Simulation summary

crystal & symmetry & case & functional & remark & result & measured \\
\hline
O3-NaCoO2 & R-3m & - & HSE & - & calculated band gap 4.13 eV & - \\
trigonal carbon dioxide (CO$_2$) & P3$_1$21, trigonal & (0001) surface plane, 7.7 Å film & PBE0@PBE & - & calculated smallest direct gap 8.594 eV & - \\
hexagonal HfTaN$_2$ & P$\bar{6}$m2, hexagonal & - & SCAN & - & density of states within about 0.4 eV of the Fermi level 0.328 states/eV per atom & - \\
tetragonal calcium fluoride (CaF$_2$) & I4/mmm, tetragonal & neutral calcium vacancy (V$_{Ca}$), under +1% of biaxial strain in the (001) plane, 24-atom cell, Ca-rich & PET-OMat-S (machine-learned potential) & - & formation energy 13.42 eV & - \\
Ga4Al2AsN3P2 & C2 & - & PBEsol+D3(BJ) & doubtful: it includes the strain energy of another functional's geometry & energy of mixing from Ga2AlAs2P and Ga2AlN2P in the I-4m2 structure 77.99 meV/atom & - \\
cubic In$_4$Sb$_3$P & P$\bar{4}$3m, cubic & - & GGA-PBE & - & formation energy -0.13 eV/atom & - \\
monoclinic Ir$_2$PtNiSi$_4$ & Pm, monoclinic & gallium-for-silicon substitution (Ga$_{Si}$) (site 4 of 4), 6.25% Ga & GGA-PBE & - & density of states within about 0.4 eV of the Fermi level 0.260 states/eV per atom & - \\
rock-salt CdS & Fm-3m & - & GGA-PBE & - & lattice constant a 5.501 Å; density 5.766 g/cm³; mean distance to the nearest neighbour 2.750 Å; mean distance from S to its 6 nearest neighbours 2.750 Å & a = 5.464 Å (powder); CdS (P63mc): density 4.9 g/cm³ \\
diyttrium carbide electride (11$\bar{2}$0) surface & - & 9.0 Å film & r²SCAN & doubtful: it includes the strain energy of another functional's geometry & surface energy 1.45 J/m2 & - \\
monoclinic In$_3$Al$_2$PAs$_4$ (010) surface & Cm, monoclinic & 6.3 Å film & GGA-PBE & - & ionization energy 5.18 eV & - \\
trigonal CoNiCu (11$\bar{2}$0) surface & P3m1, trigonal & 4.9 Å film & RPBE & doubtful: it includes the strain energy of another functional's geometry & surface energy 2.14 J/m2 & - \\
rhombohedral Fe$_2$Co$_2$PdPtMnNi & R3m, rhombohedral & - & GGA-PBE & - & net magnetic moment 1.74 μB/atom & - \\
rutile-type zirconia & - & - & GGA-PBE & - & calculated band gap 3.52 eV & ZrO2 (phase not stated): band gap 5.8 eV (indirect) \\
Ir2NbVO8 & Pmmm & F substituting for O (next to 1 Ir and 2 Nb), 1 in 16 & GGA-PBEsol & - & density of states within about 0.4 eV of the Fermi level 0.427 states/eV per atom; spin polarisation near the Fermi level 27.74 %; net spin moment of the cell 1.2 μB; largest spin moment on one atom 0.645 μB & - \\
InAl2GaO6 & R3 & - & SCAN & - & calculated band gap 3.50 eV & - \\
rhombohedral Ga$_2$AsBi & R3m, rhombohedral & antimony-for-arsenic substitution (Sb$_{As}$), 1 in 13 & DFT-LDA & - & density of states within about 0.4 eV of the Fermi level 0.122 states/eV per atom & - \\
TiTa & Cmmm & (100) surface, 8.1 Å film & GGA-PBE & - & work function 3.54 eV & - \\
cubic In$_2$PAs (001) surface & P2$_1$3, cubic & 7.4 Å film & HSE & doubtful: the cells may differ in a second way, such as a distortion that only some of them made, so their differences needn't come from the stated change & calculated smallest direct gap 1.967 eV & - \\
tetragonal Hf$_2$Ti$_3$N$_5$ & I4/mmm, tetragonal & oxygen-for-nitrogen substitution (O$_{N}$) (next to 1 Hf and 5 Ti), 10% O & GGA-PBEsol & - & lattice constant a 3.078 Å; lattice constant c 21.64 Å; mean distance from the doped site to its 6 nearest neighbours 2.178 Å; change in volume per atom 0.135 % & - \\
rutile germanium dioxide (100) surface & - & 8.9 Å film & HSE03 & - & calculated smallest direct gap 3.777 eV & bulk GeO2 (rutile, P42/mnm): band gap 4.68 eV (10 K, optical absorption) \\
tetragonal CoNiSi$_4$ & P4/mmm, tetragonal & neutral nickel vacancy (V$_{Ni}$), 24-atom cell, from the pure elements & DFT-LDA & doubtful: it includes the strain energy of another functional's geometry & formation energy 2.73 eV & - \\
Cd3SeTe2 & C2 & neutral Se-on-Te antisite, 24-atom cell & GGA-PBEsol & doubtful: the average over energy may be far from the value at the Fermi level itself, and can even change the other way & density of states within about 0.4 eV of the Fermi level 0.016 states/eV per atom & - \\
Al5P2As3 & R3m & (11-20) surface, 8.0 Å film & GGA-PBE & - & ionization energy 5.50 eV & - \\
orthorhombic Mg$_2$CdSe$_2$S & Cmc2$_1$, orthorhombic & - & GLLB-SC & - & mean electron effective mass 0.25 m_e & - \\
CoNiIn2 & P4/mmm & - & MACE-MPA-0 (machine-learned potential) & - & volume 15.4 Å³/atom & - \\
trigonal MgCdZnO$_3$ & P3m1, trigonal & neutral zinc antisite on the magnesium site (Zn$_{Mg}$), 24-atom cell, from the pure elements & GGA-PBE & - & formation energy 2.84 eV & - \\
orthorhombic GaAl$_2$As$_3$ (001) surface & Immm, orthorhombic & 11.2 Å film & GGA-PBEsol & - & mean distance to the nearest neighbour 2.538 Å; distance between the film's outermost nuclei 9.740 Å; shortest distance between two atoms 2.492 Å & - \\
C49 hafnium disilicide (001) surface & - & 5.5 Å film & GGA-PBE & - & surface energy 1.63 J/m2 & - \\
orthorhombic AlIn$_2$GaAs$_2$P$_2$ & Cmm2, orthorhombic & - & r²SCAN & - & mean distance from P to its 4 nearest neighbours 2.478 Å & - \\
hexagonal CsLuS$_2$ (11$\bar{2}$0) surface & P6$_3$/mmc, hexagonal & 9.9 Å film & GGA-PBEsol & - & ionization energy 3.96 eV & - \\
rocksalt tin monophosphide & - & cadmium-for-tin substitution (Cd$_{Sn}$), 1 in 16 & PET-OMat-S (machine-learned potential) & - & substitution energy 0.16 eV & - \\
monoclinic Al$_2$Cu (100) surface & C2/m, monoclinic & 13.4 Å film & GGA-PBE & - & mean distance to the nearest neighbour 2.633 Å; distance between the film's outermost nuclei 11.43 Å; shortest distance between two atoms 2.619 Å & - \\